Computed values

Calculations on antisite As on the Sc sublattice in zircon-type ScAsO₄ [#141] (growth conditions giving the lowest defect formation energy) with r2SCAN with HSE06 band edges (remark: further charges may be stable) yield a formation energy with Fermi level at valence band top (charge +1) of 0.06 eV.
Calculations on Fe2 O4 Si1 [#148] (T = 600 K) with r2SCAN+U yield a frequency below which heat is carried in 100 nm grains (50%) of 113 cm-1 and a frequency below which heat is carried in 100 nm grains (90%) of 306 cm-1.
Calculations on Ce2 In8 Pd1 [#123] with DFT-r2SCAN yield a mean Bader charge (Ce) of 1.21 e, a mean Bader charge (Pd) of -0.89 e and a mean Bader charge (In) of -0.19 e.
Calculations on F on O's site in C6H5K2NaO7 [P-1] (site 2i at 0.41 0.09 0.2) with r2SCAN+rVV10 with HSE06 band edges (remark: further charges may be stable) yield a zero phonon line (electron capture at charge +1) of 3.42 eV.
Calculations on Au1 Nb2 Zr2 [#139] with DFT-r2SCAN yield a field gradient Vzz (Au) of -21.5 ×10²¹ V/m², a field gradient's asymmetry (Au) of 0.00, a quadrupole coupling size (Au) of 284 MHz and a highest NQR line (Au) of 142 MHz.
With DFT-r2SCAN, we obtain for Al1 Cs1 O4 Si1 [#33] (T = 300 K) a lattice thermal conductivity of 2.3 W/(m K), an isotopically pure lattice thermal conductivity of 2.3 W/(m K), a lattice thermal conductivity in 100 nm grains of 2.1 W/(m K), a lattice thermal diffusivity of 1.3 mm²/s and a heat capacity weighted anharmonic linewidth percent of frequency of 3.6.
Calculations on HfMnB4 [P6/mmm] with r2SCAN+SOC yield a magnetic anisotropy constant of -0.94 MJ/m³ and a magnetic anisotropy energy of -0.31 meV per magnetic atom.
With HSE06+SOC, we obtain for electron carriers in Ge1 O5 Sc2 [#15] a highest power factor over relaxation time (600 K) of 8.6 ×10¹⁰ W/(m K² s) and a highest power factor over relaxation time (900 K) of 12 ×10¹⁰ W/(m K² s).
With HSE06+SOC, we obtain for electron carriers in Cs1 Na1 Se1 [#129] a highest power factor over relaxation time (with a coefficient of at least 100 microvolt per K, 600 K) of 5.8 ×10¹⁰ W/(m K² s) and a highest power factor over relaxation time (with a coefficient of at least 100 microvolt per K, 900 K) of 14 ×10¹⁰ W/(m K² s).
Calculations on Au1 In3 La1 [#107] with DFT-r2SCAN yield a quadrupole coupling size (Au) of 62.3 MHz and a highest NQR line (Au) of 31.2 MHz.
Calculations on Pb1 Po1 Se1 Sn1 [#160] with r2SCAN+rVV10 yield a states at Fermi level with spin-orbit coupling of 0.012 per eV per atom.
With DFT-r2SCAN, we obtain for Ba4 Cd1 Mg1 [#123] a plasma frequency of 2.58 eV, a rms Fermi velocity of 3.95 ×10⁵ m/s, a resistivity times mean free path of 30.3 ×10⁻¹⁶ Ω m², a lowest plasma frequency of 1.03 eV, a highest plasma frequency of 3.08 eV and a resistivity times mean free path along best axis of 21.8 ×10⁻¹⁶ Ω m².
Calculations on ThNCl [P4/nmm] with GW (G0W0@r2SCAN) yield a calculated least direct gap of 4.30 eV, a calculated band gap with spin-orbit coupling of 3.88 eV and a calculated least direct gap with spin-orbit coupling of 4.24 eV. In the lab, it shows a band gap of 3.79 eV (UV-vis diffuse reflectance).
With DFT-HSE06, we obtain for an O-for-Sb substitution in chalcopyrite MgGeSb₂ a transition level above valence band (+1/0) of 0.24 eV, a transition level below conduction band (+1/0) of 0.76 eV, a transition level above valence band (0/-1) of 0.26 eV and a transition level below conduction band (0/-1) of 0.74 eV.
With HSE06+SOC, we obtain for Ge/In0.0625Ga0.9375P0.6875Sb0.3125 on Ge(110) (remark: this method failed a lab check: barrier for electrons) an electron barrier from the first layer into the second of 0.362 eV.
With r2SCAN with HSE06 band edges, we obtain for interstitial N in Ba2 N3 V1 [#64] (remark: further charges may be stable) a transition level above valence band (+3/+2) of 0.05 eV and a transition level above valence band (+1/0) of 0.58 eV.